DFT results

DFT (LDA) run on trigonal MgPbZnS₃ (P3m1) finished: conduction-band effective mass = 0.26 m_e
PBE+D3(BJ) run on 2H-tungsten diselenide, +0.8% uniaxial strain along [1-100] (remark: without LO-TO splitting) finished: highest optical phonon frequency at Γ = 306 cm⁻¹ [experiment: unstrained WSe2 (P63/mmc): highest zone-centre phonon 310 cm⁻¹ (resonant Raman scattering)]
HSE06@PBE run on alpha-beryllium sulfate, at 2 GPa finished: calculated electronic band gap = 9.07 eV
PET-OMat-S (machine-learned potential) run on monoclinic B₂NAs (C2/m) (remark: doubtful: it includes the strain energy of another functional's geometry) finished: enthalpy of formation = -0.04 eV per atom
LAK run on CsSnBrI₂ perovskite (P4/mmm) finished: calculated electronic band gap = 0.55 eV [experiment: CsSnBrI2 (phase not stated): optical gap 1.37 eV (Tauc plot)]
DFT-PBEsol run on tetragonal Ti₂Ru₄RhAl₃ (P4mm), -2.25% biaxial strain in the (110) plane finished: cell parameter a = 3.009 angstrom, lattice parameter c = 14.59 angstrom, mass per unit volume = 8.604 g/cm3, mean NN distance = 2.528 angstrom, minimum first-shell distance around Rh = 2.566 angstrom, first-shell Rh bond distance (max.) = 3.009 angstrom
DFT-PBE run on CdI₂ (cadmium iodide), sheet finished: conduction-band effective mass = 0.50 m_e
DFT (r2SCAN) run on hexagonal ZnS (zinc sulfide) (P6₃mc), -0.8% biaxial strain in the (0001) plane finished: strain along the (0001) plane normal = 0.486 %